Computed values

BaCdF4 (No. 166); PBEsol; mean electron effective mass: 0.52 m_e
LiLaSb2 (No. 129), -2.25% (001) biaxial strain; PBEsol; volume: 25.2 Å³/atom
NaCrMn3O8 (P-1); PET-OMat-S (machine-learned potential); bulk modulus: 53 GPa
ordered CuAl0.5Ga0.5S2 (No. 82), -2% (001) biaxial strain; PBE; calculated band gap: 1.19 eV
CuFeOS (No. 129); SCAN; net magnetic moment: 1.16 μB/atom
Pt5Te4 (P21/c); PET-OMAD-S (machine-learned potential); lowest optical phonon at the zone centre (negative if imaginary): 45.05 cm⁻¹
PbGeF2I2 (No. 166); LDA; calculated band gap: 1.34 eV
SrGaGeH (No. 156); PBEsol; calculated smallest direct gap: 0.422 eV
Ge3C (No. 115); PBEsol; shear modulus (Hill average): 62.18 GPa; Young's modulus (Hill average): 156.1 GPa; elastic constant C11: 182.5 GPa; elastic constant C12: 69.21 GPa; elastic constant C13: 72.02 GPa; elastic constant C33: 165.6 GPa
Ca3AsSb (No. 25); LDA (remark: doubtful); mean electron effective mass: 0.32 m_e
La2AuCoSb4 (P-4m2); LDA; formation energy: -0.68 eV/atom
Pb2FeNbO6 (P4/mmm); r2SCAN (remark: doubtful: it includes the strain energy of another functional's geometry); formation energy: -1.93 eV/atom
Ga4Al4N7As (Cm); PET-OMat-S (machine-learned potential); bulk modulus: 148 GPa
zinc telluride (ZnTe) (No. 216); r2SCAN; volume: 28.6 Å³/atom; vs lab value: volume 28.22 Å³/atom (diffraction)
palladium ditelluride (PdTe2) (No. 205); MACE-MPA-0 (machine-learned potential) (remark: doubtful: it includes the strain energy of another functional's geometry); formation energy: -0.33 eV/atom; vs lab value: PdTe2 (P-3m1): formation enthalpy -75.75 kJ/mol (298.15 K, solution calorimetry)
TiSnS4, two-dimensional crystal; PBE (remark: doubtful: the gap is so narrow that the bands may be crossed or inverted); calculated band gap: 0.08 eV
delafossite PrCuO2, uniaxial strain ∥ [1-100]: -1%; PET-OMat-S (machine-learned potential); volume: 17.8 Å³/atom; vs lab value: unstrained PrCuO2 (R-3m): volume 17.34 Å³/atom (diffraction)
bcc indium; WC; density of states within about 0.2 eV of the Fermi level: 0.469 states/eV per atom; mean Fermi velocity: 14.89 10⁵ m/s; elastic constant C11: 41.88 GPa; elastic constant C12: 43.46 GPa; elastic constant C44: 9.38 GPa
Sc3C2F (P-3m1); HSE06; calculated band gap: 1.20 eV
CsCl-type ScAl, at the lattice parameters of ScPt; LDA (remark: doubtful); mean Fermi velocity: 4.359 10⁵ m/s
Li4ScCo3O8 (No. 166); r2SCAN; net magnetic moment: 0.00 μB/atom
HfTi2VO8 (Pmmm); PBE+U; largest spin moment on one atom: 1.062 μB
molybdenum diselenide (MoSe2), two-dimensional crystal, -1% in-plane biaxial strain; GFN1-xTB (tight binding) (remark: without LO-TO splitting); highest zone-center phonon frequency: 306 cm-1
GeSb2Se4, two-dimensional crystal, +0.75% in-plane biaxial strain; rev-vdW-DF2 (remark: doubtful); electron affinity: 5.85 eV
ordered AlP0.5As0.25Sb0.25 (No. 25), uniaxial strain ∥ [001]: -1.5%; PBEsol; longest distance from Al to its first shell of neighbours: 2.615 Å; mean transverse strain: 0.510 %
LaLuAl2O6 (No. 121); PBE (remark: doubtful: it includes the strain energy of another functional's geometry); formation energy: -3.19 eV/atom
Hf2Zr2C3As (R-3m); r2SCAN; density of states within about 0.2 eV of the Fermi level: 0.176 states/eV per atom
InGaMgO4 (No. 160), -1.5% (0001) biaxial strain; PBEsol; static dielectric constant: 9.7
mercury(I) chloride (HgCl) (No. 139); r2SCAN+D4; volume: 27.5 Å³/atom; vs lab value: volume 27.35 Å³/atom (diffraction)
monoclinic nickel diphosphide; SevenNet-l3i5 (machine-learned potential); bulk modulus: 125 GPa
SnPtS4 (P2/m); PBE0; calculated smallest direct gap: 2.465 eV
ordered Ge0.5Si0.5O2 (No. 3), at the lattice parameters of SnSiO4; r2SCAN (remark: without LO-TO splitting); highest zone-center phonon frequency: 1109 cm-1